Calculated properties

AgCuHgI4 (P222) (+0.8% biaxial strain in the (100) plane) was studied in GFN1-xTB (tight binding), where its volume equals 36.6 Å³/atom.
Within GGA-PBE, BaSi (barium monosilicide) (Cmcm, No. 63) (0.5 GPa) is found to have a volume of 31.4 Å³/atom. When BaSi (Cmcm) at ambient pressure is measured, the volume is 30.97 Å³/atom (diffraction).